beta-moly disilicide (space group P6₂22, no. 180)
functional: PBEsol
atomic volume: 13.3 Å^3/atom
experiment: MoSi2 (I4/mmm): volume 13.42 Å³/atom (diffraction)

Ag (metallic silver)
functional: PBE
atomic volume: 17.9 Å^3/atom
experiment: volume 17.05 Å³/atom (293 K, diffraction)

ordered Cd₀.₅Zn₀.₅S (space group P3m1, no. 156), uniaxially strained by +1% along [0001]
functional: SevenNet-l3i5+D3(BJ) (machine-learned potential)
atomic volume: 22.3 Å^3/atom

ordered SnS₀.₅Se₁.₅ (space group P3m1, no. 156)
functional: LDA
atomic volume: 24.1 Å^3/atom

K4ZnSb2 (space group C2221)
functional: PBEsol
atomic volume: 37.7 Å^3/atom

rock-salt lanthanum monotelluride (space group Fm3̄m, no. 225), (110) in-plane biaxial strain of -0.75%
functional: r2SCAN
atomic volume: 33.9 Å^3/atom
experiment: unstrained LaTe (Fm-3m): volume 33.11 Å³/atom (diffraction)

In₂GaAlP₄ (space group P3m1, no. 156)
functional: MACE-MPA-0 (machine-learned potential)
atomic volume: 23.7 Å^3/atom

V₂CoNiSi₈ (space group R3m, no. 160), (0001) in-plane biaxial strain of +1%
functional: rev-vdW-DF2
atomic volume: 14.3 Å^3/atom

cubic GeTe (space group Fm-3m)
functional: PET-OMAD-S (machine-learned potential)
atomic volume: 25.7 Å^3/atom
experiment: volume 26.81 Å³/atom (diffraction)

TaSi₃CGe₃ (space group Pmm2, no. 25)
functional: PBEsol
atomic volume: 15.6 Å^3/atom

Hf3Cr3CN5 (space group P3m1)
functional: PET-OMat-S (machine-learned potential)
atomic volume: 10.4 Å^3/atom

B1 silver monochloride, (110) in-plane biaxial strain of +3%
functional: PBE
atomic volume: 22.4 Å^3/atom
experiment: unstrained AgCl (Fm-3m): volume 21.33 Å³/atom (diffraction)